Within PET-OMAD-S (machine-learned potential), SrCa₂Zn₃ in P4/mmm is found to have a volume of 24.9 Å³ per atom.
cubic Laves phase TaCr₂ was studied in PET-OMAD-S (machine-learned potential), where its volume equals 13.4 Å³ per atom. Experiment gives TaCr2 (P63/mmc) a volume of 14.11 Å³/atom (diffraction).
SrMgTl₂ in Fm3̄m was studied in sX-LDA, where its volume equals 27.6 Å³ per atom.
Within r²SCAN+D4, NO₂ in P1̄ (P = 2 GPa) is found to have a theoretical smallest direct gap of 2.621 eV.
Rb2NaMgF6 in Fm-3m was studied in vdW-DF-cx (remark: doubtful: the average over energy may be far from the value at the Fermi level itself, and can even change the other way), where its density of states within about 0.2 eV of the Fermi level equals 1.645 states/eV per atom.
Within MACE-MPA-0 (machine-learned potential), Hf2ZrRu3Fe3Si3 in Imm2 is found to have a bulk modulus of 204 GPa.
Within LDA, Bi₃SbSe₆ in Pm (remark: doubtful: it includes the strain energy of another functional's geometry) is found to have an energy of mixing from Bi2Se3 and Sb2Se3 in the R-3m structure of 2.054 meV/atom.
zinc-blende CdTe in F-43m (+3% uniaxial strain along [110]) was studied in GGA-PBEsol (remark: doubtful), where its static permittivity equals 12.2. In experiments on unstrained CdTe (F-43m), the static permittivity is 10.6.
δ-AuSn in P63/mmc (-1.2% biaxial strain in the (0001) plane) was studied in HSE (remark: without LO-TO splitting), where its top optical phonon equals 149 cm⁻¹.
Within optB88-vdW, Pd3TeS4Se in R3 is found to have a volume of 19.8 Å³ per atom.
FeRu₃ in C2/m was studied in GGA-PBEsol (remark: not the ground state), where its energy of formation equals 0.15 eV per atom.
Within HISS, FeSbO₄ in Cmmm is found to have a largest spin moment on one atom of 4.274 μB.